DFT results

crystal & space group & system & theory & remark & result & measured \\
\hline
trigonal Ga3AlN4 & P3m1 & C at the N position (C_N) (site 8 of 8), with 12.5% carbon & r2SCAN & - & theoretical largest energy gap near the Fermi level 1.215 eV; theoretical ε(lowest unoccupied) − ε(highest occupied) 0.000 eV & Al0.25Ga0.75N (alloy): optical gap = 4.2 eV (film, nanostructure, 10 K, approximate absorption edge, waveguide layer in GaN quantum dot heterostructure, photoluminescence excitation) \\
tetragonal Cs4TlCl5 & I4 & - & CAM-B3LYP & - & theoretical largest energy gap near the Fermi level 8.050 eV; theoretical ε(lowest unoccupied) − ε(highest occupied) 8.050 eV & - \\
SnS2 & I41/amd & - & WC & - & theoretical largest energy gap near the Fermi level 1.060 eV; theoretical ε(lowest unoccupied) − ε(highest occupied) 1.060 eV & SnS2 (CdI2 type, berndtite, P-3m1): band gap = 2.2 eV \\
trigonal HgZn5S5Se & P3m1 & - & HSE06 & - & theoretical largest energy gap near the Fermi level 2.021 eV; theoretical ε(lowest unoccupied) − ε(highest occupied) 2.021 eV & - \\
rhombohedral HgZnSeTe & R3m & neutral antisite Zn on the Hg sublattice (Zn_Hg) (next to 3 Se and 1 Te), 32-atom host supercell & N12-SX & - & theoretical largest energy gap near the Fermi level 0.649 eV; theoretical ε(lowest unoccupied) − ε(highest occupied) 0.649 eV & - \\
monoclinic Ga2SSeTe & Cc & Br at the Se position (Br_Se), on 1 of 6 sublattice sites & SCAN+rVV10 & - & theoretical largest energy gap near the Fermi level 1.206 eV; theoretical ε(lowest unoccupied) − ε(highest occupied) 0.000 eV & - \\
zinc-blende ZnS & F-43m & Rh substituting for Zn, 12.5% Rh & r2SCAN & doubtful & theoretical largest energy gap near the Fermi level 0.499 eV & undoped ZnS (sphalerite, F-43m): band gap = 3.54 eV (298 K) \\
rhombohedral SiO2 (silica) & R-3 & Ga at the Si position (Ga_Si), on 1 of 12 sublattice sites & HSE06 & - & theoretical largest energy gap near the Fermi level 5.371 eV; theoretical ε(lowest unoccupied) − ε(highest occupied) 1.696 eV; total spin moment per cell 1 Bohr magnetons; largest atomic spin magnetic moment 0.466 Bohr magnetons & undoped SiO2 (amorphous, fused silica): band gap = 9.0 eV (298 K) \\
rhombohedral Al6C3N2 & R-3m & - & HSE06 & doubtful & theoretical largest energy gap near the Fermi level 0.373 eV & - \\
triclinic NaYP2S6 & P-1 & neutral P-site vacancy (V_P) (site 1 of 2), 40-atom host supercell & r2SCAN & - & theoretical largest energy gap near the Fermi level 0.790 eV; theoretical ε(lowest unoccupied) − ε(highest occupied) 0.790 eV & - \\
PbSb2O6-type manganese antimonate & - & Bi at the Sb position (Bi_Sb), with 16.7% bismuth & HSE06 & - & theoretical largest energy gap near the Fermi level 2.010 eV; theoretical ε(lowest unoccupied) − ε(highest occupied) 2.010 eV; total spin moment per cell 15 Bohr magnetons; largest atomic spin magnetic moment 4.533 Bohr magnetons & MnSb2O6 (P321): band gap = 1.78 eV (nanostructure, photoacoustic spectroscopy) \\
Ruddlesden-Popper barium orthostannate & - & Ni at the Sn position (Ni_Sn), on 1 of 5 sublattice sites & HSE06 & doubtful & theoretical largest energy gap near the Fermi level 2.547 eV & - \\